First-principles data

crystal; symmetry; system; measured; functional; volume [Å³/atom]
Fe5PdNi6; Cmmm; -; -; EAM (force field); 11.6
tetragonal Al₄FeMn₃; P4/mmm, No. 123; -; -; PBEsol; 12.2
monoclinic ZnHg₂Mg₃Te₆; Cm, No. 8; -; -; r²SCAN; 33.4
tetragonal RuLaGe; P4/nmm, No. 129; -; -; HSE06; 22.1
hexagonal In₂AuNi₃; P6/mmm, No. 191; -; -; r²SCAN; 16.7
tetragonal ordered Mg₀.₅Zn₀.₅Se; I4̄2d, No. 122; -; -; MS-B86bl; 25.1
tetragonal Cu₃AsSe₄; I4̄2m, No. 121; (110)-plane biaxial strain: +0.5%; -; PBEsol; 21.1
orthorhombic GeH₃BrClF; Pnma, No. 62; -; -; HSE06+D3(BJ); 20.1
Cd2PbS3; I4/mmm; -; -; SevenNet-l3i5 (machine-learned potential); 23.0
Pd6Ga; R-3; -; -; PBEsol; 14.6
PbGeP2; I-42d; -; -; r²SCAN; 23.9
rhombohedral Ga₂In₂BAs₅; R3m, No. 160; -; -; GFN1-xTB (tight binding); 22.7
trigonal Pb₆SSe₄Te; P3m1, No. 156; (0001)-plane biaxial strain: -2.4%; -; PBEsol; 28.1
monoclinic AlGa₂B₂As₅; Cm, No. 8; -; -; r²SCAN; 18.9
chalcopyrite zinc germanium arsenide; I4̄2d, No. 122; +1.6% [100] uniaxial strain; unstrained ZnGeAs2 (I-42d): volume 22.40 Å³/atom (diffraction); r²SCAN; 22.7
tetragonal Co₈WTiTa₂; P4̄m2, No. 115; under 6 GPa pressure; -; r²SCAN; 12.3